DFT results

Calculations on AlSiS (R-3m) with r²SCAN+rVV10 (remark: without LO-TO splitting) yield a highest zone-center phonon frequency of 526 cm-1.
With r²SCAN+D3(BJ), we obtain for GeSc₂Te₄ (#166) (remark: without LO-TO splitting) a highest zone-center phonon frequency of 254 cm-1.
Calculations on AlSc₃Si₂ (#71) ([100]–[010] shear strain: +2.25%) with hybrid DFT (HSE06) (remark: without LO-TO splitting) yield a highest zone-center phonon frequency of 386 cm-1.
With DFT-PBEsol, we obtain for Al₃Fe₂Mn (#123) (remark: without LO-TO splitting) a highest zone-center phonon frequency of 354 cm-1.
With DFT (r2SCAN), we obtain for MgSO4 (Cmcm) (at 5 GPa) (remark: without LO-TO splitting) a highest zone-center phonon frequency of 1264 cm-1. As measured, MgSO4 (Pnma) at ambient pressure has a highest zone-centre phonon of 1256 cm⁻¹ (powder, Raman spectroscopy).
Calculations on Ti2SiC (P4/mmm) (+1% uniaxial strain along [100]) with DFT (LDA) (remark: without LO-TO splitting) yield a highest zone-center phonon frequency of 563 cm-1.
With DFT (r2SCAN), we obtain for NTi₂ (#166) (at the lattice parameters of Mo₂N) (remark: without LO-TO splitting) a highest zone-center phonon frequency of 644 cm-1.
With MACE-MPA-0 (machine-learned potential), we obtain for CuSeTeY (#166) (remark: doubtful: it relaxed to a cell whose proportions differ from the given one's by over 8%; without LO-TO splitting) a highest zone-center phonon frequency of 211 cm-1.
With DFT-PBEsol, we obtain for As₄CSn₂ (#41) (remark: without LO-TO splitting) a highest zone-center phonon frequency of 1075 cm-1.
Calculations on As₄BeMgSi₂ (#82) with DFT-PBEsol (remark: without LO-TO splitting) yield a highest zone-center phonon frequency of 478 cm-1.
Calculations on Cd8S5Te3 (P3m1) with DFT (r2SCAN) (remark: without LO-TO splitting) yield a highest zone-center phonon frequency of 286 cm-1.
With DFT-PBEsol, we obtain for GaInSe₆Zn₃ (#160) (remark: without LO-TO splitting) a highest zone-center phonon frequency of 259 cm-1.
Calculations on Ca4Bi6O13 (Amm2) with DFT-PBEsol (remark: without LO-TO splitting) yield a highest zone-center phonon frequency of 627 cm-1.
Calculations on L12 Ir₃Zr (#221) with hybrid DFT (HSE06) (remark: without LO-TO splitting) yield a highest zone-center phonon frequency of 209 cm-1.
Calculations on NTi (biaxial ε_∥ = +1%, (111) plane) with MEAM (force field) (remark: without LO-TO splitting) yield a highest zone-center phonon frequency of 535 cm-1.
Calculations on As₂BaCu₂ (#129) (at the lattice parameters of BaCu₂Sb₂) with hybrid DFT (HSE06) (remark: without LO-TO splitting) yield a highest zone-center phonon frequency of 145 cm-1.